CsCu2Cl3 in Cmcm, -0.8% biaxial strain in the (001) plane by PBEsol -> hole mass (harmonic mean over directions) 3.051 m_e, energy relative to the unstrained cell 0.344 meV/atom, mean in-plane stress, positive in tension -0.121 GPa
Cd5PbSe6 in P-3m1 by PBEsol -> lattice constant a 4.024 Å, lattice constant c 19.75 Å, density 7.452 g/cm³, mean distance to the nearest neighbour 2.825 Å
GeO2Sn in Cm by rev-vdW-DF2 -> calculated smallest direct gap 1.868 eV
Ba3O9Ti2Zr in Pmm2, +2.4% biaxial strain in the (001) plane by PBE (remark: doubtful) -> hole mass (harmonic mean over directions) 1.347 m_e
Bi2CoNiSi2 in R3m by MACE-MPA-0 (machine-learned potential) -> formation energy 0.15 eV per atom
β-LiPb in Pm-3m by PET-OMAD-S (machine-learned potential) -> volume 21.6 Å³ per atom; vs experiment: volume 21.84 Å³/atom (diffraction)
zinc metasilicate (ZnSiO3) in Ibam, started as C2/c by SevenNet-0 (machine-learned potential) -> energy relative to the Ibam structure -0.010 meV/atom
Se4TaV in P-6m2, -3% biaxial strain in the (0001) plane by PBE+D3(BJ) -> lattice constant a 3.266 Å, lattice constant c 12.62 Å, density 7.799 g/cm³, mean distance to the nearest neighbour 2.520 Å, shortest distance from V to its first shell of neighbours 2.474 Å, longest distance from V to its first shell of neighbours 2.474 Å